Calculated properties

Measurements on unstrained CsMnI3 (P63/mmc) find an ordered moment of 3.7 μB (powder, for Mn, neutron diffraction). CsMnI3 (space group P63/mmc) (+1% biaxial strain in the (0001) plane) was studied in PBEsol, where its largest atomic spin magnetic moment equals 4.319 μB. LaCo₄Ni₃O₁₂ (space group Im3̄) was studied in PBE+U, where its largest atomic spin magnetic moment equals 1.770 μB. Within PBE, Co₂MoSi₃ (space group Pmc2₁) is found to have a largest atomic spin magnetic moment of 0.360 μB. Experimentally, LiFeS2O8 (P21/c) at ambient pressure has an ordered moment of 4.33 μB (for Fe, 1.85 K, neutron powder diffraction). LiFeS₂O₈ (space group C2/m) (under an applied pressure of 4 GPa) was studied in SCAN, where its largest atomic spin magnetic moment equals 4.182 μB. Within PBE, a sheet of MnBi₂Te₄ (biaxial in-plane strain ε = +1.5%) is found to have a largest atomic spin magnetic moment of 4.082 μB. In experiments on unstrained GaFeO3 (Pna21), the ordered moment is 3.9 μB (for Fe, Fe1 site). GaFeO₃ (space group R32) (-1.2% equibiaxial strain in (112̄0)) was studied in optB88-vdW (remark: not the ground state), where its largest atomic spin magnetic moment equals 4.060 μB. Measurements on unstrained NaFeO2 (β, Pna21) find an ordered moment of 4.2 μB (for Fe, 290 K). Within BLYP, sodium ferrite (space group C2/m) (+1.5% equibiaxial strain in (001)) is found to have a largest atomic spin magnetic moment of 3.853 μB. Within PBEsol, chromous oxide (space group P4₂/mmc) (+1.6% biaxial strain parallel to (001), zero out-of-plane strain) is found to have a largest atomic spin magnetic moment of 3.076 μB, a strain energy per atom of 3.688 meV/atom and an average of the two in-plane principal stresses (tension taken as positive) of 3.742 GPa. When MnS (α, Fm-3m) is measured, the ordered moment is 5 μB (for Mn, low temperature, neutron diffraction). Within r2SCAN, MnS (space group P63/mmc) (remark: not the ground state) is found to have a largest atomic spin magnetic moment of 4.486 μB. Within PBEsol, ilmenite-type SnMnO3 (space group R-3) (at 2.5 GPa) is found to have a largest atomic spin magnetic moment of 3.978 μB. Ti₂FeAlO₆ (space group Pmm2) was studied in rev-vdW-DF2 (remark: doubtful), where its largest atomic spin magnetic moment equals 3.504 μB. ScMnB₂ (space group P6₃/mmc) was studied in PBE, where its largest atomic spin magnetic moment equals 0.540 μB. Within PBE+U, Ba₄MnO₅ (space group I4/m) is found to have a largest atomic spin magnetic moment of 4.620 μB. Within r2SCAN, Rb2Co3MnF12 (space group R-3m) is found to have a largest atomic spin magnetic moment of 3.300 μB. Within PBEsol, cubic lanthanum cobaltate (remark: doubtful) is found to have a largest atomic spin magnetic moment of 1.331 μB. Na₂MnF₆ (space group Fm3̄m) was studied in HSE06, where its largest atomic spin magnetic moment equals 2.884 μB. Experimentally, Mn3O4 (hausmannite, I41/amd) has an ordered moment of 3.78 μB (for Mn, 29 K, tetrahedral A site). manganomanganic oxide (space group Fdd2) was studied in PBE+U, where its largest atomic spin magnetic moment equals 4.522 μB. Within HSE06, VSnS₄ (space group P3m1) (-2.25% biaxial strain parallel to (0001), zero out-of-plane strain) is found to have a largest atomic spin magnetic moment of 1.281 μB. Ni₂HfTiO₆ (space group R3) was studied in PBEsol, where its largest atomic spin magnetic moment equals 1.520 μB. Within PBE, Sc₂Co₂Ni (space group Cmce) is found to have a largest atomic spin magnetic moment of 0.610 μB. MoMn₂P₁₂ (space group C2/c) was studied in PBE, where its largest atomic spin magnetic moment equals 0.000 μB. ordered EuIn₀.₅Al₁.₅ (space group R3̄m) was studied in SCAN, where its largest atomic spin magnetic moment equals 6.647 μB. Within r2SCANh, Ca₂Ti₂MnO₈ (space group C2/m) (-1% equibiaxial strain in (001)) is found to have a largest atomic spin magnetic moment of 2.570 μB. In the lab, Co3O4 (Fd-3m) at ambient pressure shows an ordered moment of 3.25 μB (for Co, 4.2 K, Co2+ site). Co3O4 (space group Fd-3m) (at 4.5 GPa) was studied in mBJ, where its largest atomic spin magnetic moment equals 3.064 μB. Within PW91, EuMnSb₂ (space group I4/mmm) (remark: not the ground state) is found to have a largest atomic spin magnetic moment of 6.687 μB. Within PBE+U, KFeGeO₄ (space group P31c) is found to have a largest atomic spin magnetic moment of 4.240 μB. Within HSE06, SrCaFeNbO₆ (space group F4̄3m) (remark: not the ground state) is found to have a largest atomic spin magnetic moment of 4.060 μB. Within r2SCAN, huntite-type LaFe₃B₄O₁₂ (remark: not the ground state) is found to have a largest atomic spin magnetic moment of 4.191 μB. In experiments on FePO4 (Pnma), the ordered moment is 4.15 μB (for Fe, at 2 K, by neutron diffraction, on a powder). monoclinic ferric orthophosphate was studied in PBE+U, where its largest atomic spin magnetic moment equals 4.320 μB. Within PBE+U, MnSn2O5 (space group Cmcm) is found to have a largest atomic spin magnetic moment of 4.610 μB. Within PBE+U, TaCr3O8 (space group Pc) is found to have a largest atomic spin magnetic moment of 2.880 μB. Ba₆Mn₅O₁₅ (space group R3) was studied in PBE+U, where its largest atomic spin magnetic moment equals 4.560 μB.